DFT results

With PBEsol, we obtain for NaMoO2 in R-3m, No. 166 an enthalpy of formation of -1.73 eV/atom.
With PET-OMat-S (machine-learned potential), we obtain for ordered Mo0.5W0.5Te2 in P-6m2, No. 187 (remark: doubtful: it includes the strain energy of another functional's geometry) an enthalpy of formation of -0.17 eV/atom.
When Co2FeGe (Fm-3m) is measured, the formation enthalpy is -46.39 kJ/mol (powder, 298 K, high-temperature direct synthesis calorimetry). With PBE, we obtain for L21 Co2FeGe an enthalpy of formation of -0.14 eV/atom.
Calculations on Cr2OTeI2 in Pmm2 with PBE (remark: doubtful: it includes the strain energy of another functional's geometry) yield an enthalpy of formation of -0.46 eV/atom.
Calculations on ordered InCl0.5Br0.5 in Amm2, No. 38 with PBE (remark: doubtful: it includes the strain energy of another functional's geometry) yield an enthalpy of formation of -0.79 eV/atom.
With WC, we obtain for LiPdGaH6 in P-31c, No. 163 (remark: doubtful: it includes the strain energy of another functional's geometry) an enthalpy of formation of -0.05 eV/atom.
With SevenNet-0 (machine-learned potential), we obtain for AuScO3 in C2/c, No. 15 an enthalpy of formation of -1.76 eV/atom.
With PBE, we obtain for Si2C in P-3m1, No. 164 an enthalpy of formation of 1.04 eV/atom.
With PBE+D3(BJ), we obtain for PbCaF4 in R-3m, No. 166 an enthalpy of formation of -3.26 eV/atom.
With r2SCAN, we obtain for SnTeO4 in Cmmm, No. 65 (remark: doubtful: it includes the strain energy of another functional's geometry) an enthalpy of formation of -1.28 eV/atom.
Calculations on ordered WS0.75Se1.25 in Cm, No. 8 (Cm atomic arrangement with 40% mixed pairs) with PBE (remark: doubtful: it includes the strain energy of another functional's geometry) yield an enthalpy of formation of -0.65 eV/atom.
With r2SCAN, we obtain for Pb2MgSn2Te5 in P4mm, No. 99 an enthalpy of formation of -0.24 eV/atom.